crystal	space group	experiment	theory	result
β-GaO2H	-	GaO2H (α, Pnma): optical gap 5.27 eV (direct allowed transition, sol-gel dip-coated film on quartz, UV-VIS absorption)	r2SCAN+rVV10	calculated band gap 4.16 eV
SnK2I6	I4/m, tetragonal	-	r2SCAN, of the electrons alone, at long wavelengths	birefringence 0.242; refractive index 2.247
L12 Pt3Ti	-	-	r²SCAN	net moment 0.00 μB per atom
SnPbI4	C2/m, monoclinic	-	derived from a calculation of effective masses (r2SCAN on HSE06+D3's structure, without spin-orbit coupling)	mean hole mass within the layers in r2SCAN 1.03 mₑ
InCaSe	P4/nmm, tetragonal	-	r2SCAN+rVV10	calculated band gap 0.00 eV
Be2Pt2Si	P3m1, trigonal	-	r²SCAN	energy of formation -0.63 eV per atom
CuLiO2	P2_1/c, monoclinic	-	an optimally tuned hybrid with spin-orbit coupling	calculated band gap 2.05 eV
PtTl2SiS4	I4/mcm, tetragonal	-	HSE	calculated band gap 0.83 eV
Cs2I3Br	C2/m	-	r2SCAN+rVV10	net moment 0.00 μB per atom
ZnBe2I4Br2	P42/m	-	r2SCAN+rVV10	volume 32.1 Å³ per atom
TeO2	P2_1/c, monoclinic	TeO2 (alpha-TeO2 (paratellurite), P41212): smallest direct gap 3.79 eV (powder, diffuse reflectance spectroscopy)	HSE	calculated least direct gap 4.72 eV
RbBrClF	P2_1/m, monoclinic	-	r2SCAN+rVV10	change of the mean refractive index with pressure 39.74 10⁻³ per GPa; largest stress-optic coefficient 43.79 per TPa; largest acousto-optic figure of merit for longitudinal sound 53.4 10⁻¹⁵ s³/kg; largest Brillouin figure n⁷p²/ρv 1081.3 10⁻⁹ m² s/kg